DFT results

With PBE, we obtain for Mn$_{3}$S$_{4}$ in Fd$\bar{3}$m (+3.6% biaxial strain in the (111) plane) a magnetic moment of 0.4 μB per atom.
With SevenNet-l3i5 (machine-learned potential), we obtain for ordered Zr$_{0.5}$Hf$_{0.25}$Ti$_{0.25}$O$_{2}$ in P1 a volume of 12 Å³ per atom.
Calculations on rodolicoite (FePO$_{4}$) with LDA (remark: not the ground state) yield a largest spin moment on one atom of 3.919 μB. When FePO4 (Pnma) is measured, the ordered moment is 4.15 μB (for Fe, at 2 K, by neutron diffraction, on a powder).
Calculations on PbAl$_{2}$ in Immm with MS2 (remark: doubtful: it includes the strain energy of another functional's geometry) yield a formation energy of 0.2 eV per atom.
Calculations on Mn$_{3}$Co$_{3}$Pt$_{2}$ in P$\bar{4}$m2 (+1% uniaxial strain along [001]) with PBE yield a volume of 13 Å³ per atom.
With LDA, we obtain for ordered W$_{0.5}$Mo$_{0.5}$Se$_{0.75}$Te$_{1.25}$ in P3m1 a calculated smallest direct gap of 0.266 eV.
With r2SCAN, we obtain for rock-salt LiCl in Fm$\bar{3}$m (at 12 GPa) a hole mass (harmonic mean over directions) of 1.079 m_e and a melting point of 2061 K. As measured, LiCl (Fm-3m) at ambient pressure has a melting point of 613 °C.
Calculations on Hg3ZnCdSeTe4 in Cm (+2.4% biaxial strain in the (010) plane, other dimensions held) with PBE yield an energy relative to the unstrained cell of 9.588 meV/atom and a mean in-plane stress, positive in tension of 1.854 GPa.
Calculations on Cu$_{2}$ScGaO$_{4}$ in P$\bar{3}$m1 with WC (remark: doubtful) yield a hole mass (harmonic mean over directions) of 1.215 m_e.
With r2SCAN, we obtain for InGaZnO4 in R3m (-1.5% uniaxial strain along [0001]) an energy relative to the unstrained cell of 1.573 meV/atom and a uniaxial stress, positive in tension of -2.845 GPa.
With PBEsol, we obtain for W2NbGe2Si4 in C2/m a density of states within about 0.2 eV of the Fermi level of 0.285 states/eV per atom.
Calculations on Cs$_{3}$Sb in Fm$\bar{3}$m (at 2 GPa) with GW (G0W0 from PBE) yield a calculated band gap of 1.5 eV. As measured, Cs3Sb (alloy, Fd-3m) at ambient pressure has a band gap of 1.6 eV (300 K).